First-principles data

TiNbAlC [P-6m2, hexagonal]
functional: PBE
cell parameter a: 3.076 Å
cell length c: 13.90 Å
density: 5.239 g cm⁻³
average nearest-neighbor distance: 2.322 Å
minimum nearest-neighbour distance: 2.109 Å

Ga3NPAs [P3m1, trigonal], Sn atom occupying an As lattice site, substituted fraction x = 1/4
functional: PBEsol
cell parameter a: 3.680 Å
cell length c: 9.323 Å
average distance from the impurity site to the 4 nearest atoms: 2.554 Å
per-atom volume change ΔV/V0: 1.788 %

NbC, (001) film, about 9 Å thick
functional: PBE
cell parameter a: 3.170 Å
average nearest-neighbor distance: 2.141 Å
height difference Δz between the highest and lowest atoms: 6.778 Å

GaAl2As2Sb [P3m1, trigonal]
functional: r²SCAN
cell parameter a: 4.132 Å
cell length c: 10.15 Å

In2Al3AsSb4 [Cm, monoclinic]
functional: PBE
cell parameter a: 7.697 Å
unit cell dimension b: 4.444 Å
cell length c: 18.38 Å

zinc-blende ZnS [F-43m]
functional: PBEsol
cell parameter a: 5.351 Å
density: 4.225 g cm⁻³
average nearest-neighbor distance: 2.317 Å
minimum nearest-neighbour distance: 2.317 Å
measured: a = 5.43 Å (zinc blende), density 4 g/cm³ (sphalerite, 298 K)

B2 CoGa [Pm-3m], Al substituting for Ga, 1 in 16
functional: PBE
cell parameter a: 2.889 Å
average distance from the impurity site to the 8 nearest atoms: 2.502 Å
per-atom volume change ΔV/V0: -0.204 %

cadmium thiogallate [C2, monoclinic]
functional: r²SCAN
cell parameter a: 7.913 Å
unit cell dimension b: 10.20 Å
cell length c: 5.595 Å
density: 3.952 g cm⁻³
average nearest-neighbor distance: 2.322 Å
Ga–neighbour distance averaged over the 4 closest atoms: 2.286 Å
measured: CdGa2S4 (defect chalcopyrite, I-4): density 4.03 g/cm³

Fe4Co [R-3m], Mn substituting for Co, 14.3% Mn
functional: PBE
cell parameter a: 4.022 Å
cell length c: 12.32 Å
average distance from the impurity site to the 8 nearest atoms: 2.448 Å
per-atom volume change ΔV/V0: -0.520 %

Sr4PdPb [Pmn21, orthorhombic]
functional: PBE
cell parameter a: 5.344 Å
unit cell dimension b: 8.324 Å
cell length c: 10.06 Å
density: 4.931 g cm⁻³
average nearest-neighbor distance: 3.250 Å
minimum nearest-neighbour distance: 3.110 Å

rhombohedral barium titanate, La atom occupying a Ba lattice site, -1.6% biaxial strain in the (0001) plane, 1/7 doping
functional: PBE
cell parameter a: 5.647 Å
cell length c: 6.992 Å
average distance from the impurity site to the 12 nearest atoms: 2.758 Å
per-atom volume change ΔV/V0: -1.960 %

Hf2Ti4C3N3 [C2, monoclinic]
functional: r²SCAN
cell parameter a: 5.386 Å
unit cell dimension b: 9.303 Å
cell length c: 5.395 Å

SnSi7 [R3m, rhombohedral], In atom occupying a Sn lattice site, substituted fraction x = 1/4
functional: PBE
cell parameter a: 3.950 Å
cell length c: 39.31 Å
average distance from the impurity site to the 4 nearest atoms: 2.544 Å
per-atom volume change ΔV/V0: -0.313 %

WC-type niobium nitride, O atom occupying a N lattice site, substituted fraction x = 1/18
functional: PBEsol
cell parameter a: 2.933 Å
cell length c: 2.861 Å
average distance from the impurity site to the 6 nearest atoms: 2.236 Å
per-atom volume change ΔV/V0: 0.116 %

Ga2AlN3 [I-4m2, tetragonal], S atom occupying a N lattice site (next to 4 Ga), substituted fraction x = 1/15
functional: PBEsol
cell parameter a: 3.195 Å
cell length c: 13.55 Å
average distance from the impurity site to the 4 nearest atoms: 2.275 Å
per-atom volume change ΔV/V0: 4.213 %

Zr3RuW2Si3, (010) film, about 12 Å thick ({10-10} on the underlying hexagonal axes)
functional: PBE
cell parameter a: 3.478 Å
unit cell dimension b: 7.008 Å
average nearest-neighbor distance: 2.595 Å
height difference Δz between the highest and lowest atoms: 10.71 Å

Sc2AlN3 [P-3m1, trigonal]
functional: PBEsol
cell parameter a: 3.078 Å
cell length c: 7.485 Å

ScIn3O6 [R3, rhombohedral], Cd atom occupying a Sc lattice site, substituted fraction x = 1/4
functional: PBEsol
cell parameter a: 5.487 Å
cell length c: 14.53 Å
average distance from the impurity site to the 6 nearest atoms: 2.256 Å
per-atom volume change ΔV/V0: 1.083 %

orthorhombic lanthanum tantalate, F atom occupying an O lattice site (site 2 of 4), substituted fraction x = 1/16
functional: PBEsol
cell parameter a: 3.944 Å
unit cell dimension b: 14.80 Å
cell length c: 5.572 Å
average distance from the impurity site to the 2 nearest atoms: 2.151 Å
per-atom volume change ΔV/V0: 0.348 %

cubic cesium hexafluoroaluminate
functional: r²SCAN
cell parameter a: 9.265 Å
density: 4.508 g cm⁻³
average nearest-neighbor distance: 2.217 Å
minimum nearest-neighbour distance: 1.819 Å
measured: a = 9.323 Å (diffraction)

CoNi3Si2 [Pmc21, orthorhombic], Ge atom occupying a Si lattice site (next to 4 Co and 6 Ni), substituted fraction x = 1/8
functional: r²SCAN
cell parameter a: 3.658 Å
unit cell dimension b: 7.022 Å
cell length c: 4.999 Å
average distance from the impurity site to the 10 nearest atoms: 2.432 Å
per-atom volume change ΔV/V0: 1.096 %

WMoPt2 [Pmm2, orthorhombic]
functional: PBEsol
cell parameter a: 2.725 Å
unit cell dimension b: 4.462 Å
cell length c: 4.922 Å

Ca2HfZrS6 [R3, rhombohedral], As atom occupying a S lattice site (site 2 of 2), substituted fraction x = 1/18
functional: PBE
cell parameter a: 6.819 Å
cell length c: 18.00 Å
average distance from the impurity site to the 4 nearest atoms: 2.900 Å
per-atom volume change ΔV/V0: 1.179 %

BN [F-43m], Al substituting for B, 1 in 27
functional: r²SCAN
cell parameter a: 3.642 Å
average distance from the impurity site to the 4 nearest atoms: 1.745 Å
per-atom volume change ΔV/V0: 2.691 %